First-principles data

When rhombohedral InGa$_{5}$BSb$_{7}$ [R3m] is calculated with GGA-PBEsol (remark: without LO-TO splitting), the highest phonon wavenumber at q = 0 (without LO–TO splitting) is 534 cm^-1.
We ran PET-OMat-S (machine-learned potential) on RhAg4 [I4/m] (+2.4% uniaxial strain along [001]) (remark: without LO-TO splitting) and found that its highest phonon wavenumber at q = 0 (without LO–TO splitting) is 164 cm^-1.
When cubic CsRb$_{2}$P [Fm$\bar{3}$m] is calculated with HSE (remark: without LO-TO splitting), the highest phonon wavenumber at q = 0 (without LO–TO splitting) is 103 cm^-1.
We ran MACE-MPA-0 (machine-learned potential) on trigonal LuMn$_{2}$Sb$_{2}$ [P$\bar{3}$m1] (remark: without LO-TO splitting) and found that its highest phonon wavenumber at q = 0 (without LO–TO splitting) is 170 cm^-1.
When rhombohedral Cs$_{2}$K$_{2}$ZnP$_{2}$ [R$\bar{3}$m] is calculated with GGA-PBEsol (remark: without LO-TO splitting), the highest phonon wavenumber at q = 0 (without LO–TO splitting) is 410 cm^-1.
When γ-InSe (-2% uniaxial strain along [1-100]) is calculated with rVV10 (remark: without LO-TO splitting), the highest phonon wavenumber at q = 0 (without LO–TO splitting) is 214 cm^-1. Experiment gives unstrained InSe (gamma (layered), R3m) a highest zone-centre phonon of 227 cm⁻¹ (Raman).
When trigonal SrCa$_{2}$O$_{3}$ [P$\bar{3}$m1] is calculated with DFT-LDA (remark: without LO-TO splitting), the highest phonon wavenumber at q = 0 (without LO–TO splitting) is 507 cm^-1.
When KRbTl2O2 [Cm] is calculated with MACE-MPA-0 (machine-learned potential) (remark: without LO-TO splitting), the highest phonon wavenumber at q = 0 (without LO–TO splitting) is 317 cm^-1.
We ran r²SCAN on baddeleyite-type TaNO (+2% biaxial strain in the (001) plane) (remark: without LO-TO splitting) and found that its highest phonon wavenumber at q = 0 (without LO–TO splitting) is 812 cm^-1. Experimentally, unstrained TaNO (P21/c) has a highest zone-centre phonon of 835 cm⁻¹ (powder, Raman at ambient conditions).
When γ′-Ni$_{3}$Ga is calculated with PET-OMat-S (machine-learned potential) (remark: without LO-TO splitting), the highest phonon wavenumber at q = 0 (without LO–TO splitting) is 276 cm^-1.
When SnO2 [P-3m1] is calculated with DFT-LDA (remark: without LO-TO splitting), the highest phonon wavenumber at q = 0 (without LO–TO splitting) is 496 cm^-1. As measured, SnO2 (rutile (cassiterite), P42/mnm) has a highest zone-centre phonon of 773 cm⁻¹ (Raman).
We ran DFT-LDA on CsRb2At3 [P-3m1] (remark: without LO-TO splitting) and found that its highest phonon wavenumber at q = 0 (without LO–TO splitting) is 90 cm^-1.
We ran GGA-PBEsol on hexagonal Sc$_{3}$ZnAl$_{3}$Si$_{2}$ [P$\bar{6}$2m] (remark: without LO-TO splitting) and found that its highest phonon wavenumber at q = 0 (without LO–TO splitting) is 347 cm^-1.
When WMoSi2 [P-6m2] is calculated with BEEF-vdW (remark: without LO-TO splitting), the highest phonon wavenumber at q = 0 (without LO–TO splitting) is 432 cm^-1.
We ran GGA-PBEsol on tetragonal NaCdP [P4/nmm] (remark: without LO-TO splitting) and found that its highest phonon wavenumber at q = 0 (without LO–TO splitting) is 276 cm^-1.
When trigonal KLaGeF$_{6}$ [P3] is calculated with GGA-PBEsol (remark: without LO-TO splitting), the highest phonon wavenumber at q = 0 (without LO–TO splitting) is 424 cm^-1.